Simulation summary

When Co2PtCu4 (R3m) is calculated with EAM (force field), the compression modulus is 147 GPa.
We ran PW91 on PdSi (P2_13) and found that its compression modulus is 138 GPa.
We ran GFN1-xTB (tight binding) on ordered In0.4Ga0.6P (C2) and found that its compression modulus is 72 GPa.
We ran SevenNet-l3i5 (machine-learned potential) on HfZrSr2O6 (P4mm) and found that its compression modulus is 145 GPa.
We ran SevenNet-0 (machine-learned potential) on Pd (Fm-3m) and found that its compression modulus is 164 GPa. In the lab, it shows a bulk modulus of 176 GPa (polycrystal).
We ran LDA on NaInS (P4/mmm) and found that its compression modulus is 29 GPa.
When GaAlSbBi (P3m1) is calculated with PBE, the compression modulus is 41 GPa.
We ran PBEsol on hcp Fe (P63/mmc) and found that its compression modulus is 325 GPa. When Fe (α (bcc), Im-3m) is measured, the bulk modulus is 167 GPa (300 K).
We ran PBEsol on AgMo (Cmmm) and found that its compression modulus is 196 GPa.
When ordered In0.5Ga0.5Sb (P3m1) is calculated with LDA, the compression modulus is 50 GPa.
We ran PET-MAD-S 1.6 (machine-learned potential) on Cd2CaSb2 (P-3m1) and found that its compression modulus is 42 GPa.
When InAgBr2I2 (P2/m) is calculated with MACE-MPA-0+D3(BJ) (machine-learned potential), the compression modulus is 18 GPa.
When VMnLa2O6 (R-3) is calculated with PET-OMat-S (machine-learned potential), the compression modulus is 140 GPa.
We ran PBEsol+SOC on cuprite Cu2O and found that its compression modulus is 131 GPa. In the lab, it shows a bulk modulus of 111.96 GPa (298 K, adiabatic).
When rock-salt YSb (Fm-3m) is calculated with LDA, the compression modulus is 72 GPa. Experiment gives it a bulk modulus of 58 GPa.
We ran revTPSS on TiCaO3 (Pm-3m) (on the lattice of SrTiO3) and found that its compression modulus is 155 GPa. Measurements on unstrained TiCaO3 (Pnma) find a bulk modulus of 167.1 GPa (polycrystal, pulse-echo ultrasonics).
We ran PET-MAD-S 1.6 (machine-learned potential) on HfCu2MgTe4 (I-4) and found that its compression modulus is 49 GPa.
When Ti3Ag (Pm-3m) is calculated with PBEsol, the compression modulus is 126 GPa.
We ran PBE on rock-salt TiN (Fm-3m) and found that its compression modulus is 279 GPa. In experiments on it, the bulk modulus is 318 GPa (rock-salt).
We ran PBEsol+D3(BJ) on Al3P2As (P3m1) and found that its compression modulus is 86 GPa.
We ran MACE-MPA-0 (machine-learned potential) on MgB2HfO6 (R-3) and found that its compression modulus is 133 GPa.
We ran PBEsol on ScYN2 (P4/mmm) and found that its compression modulus is 186 GPa.
When B2 AlNi (Pm-3m) is calculated with LDA, the compression modulus is 185 GPa. When it is measured, the bulk modulus is 166 GPa.
When ordered W0.75Mo0.25C (Amm2) is calculated with MACE-MPA-0 (machine-learned potential), the compression modulus is 459 GPa.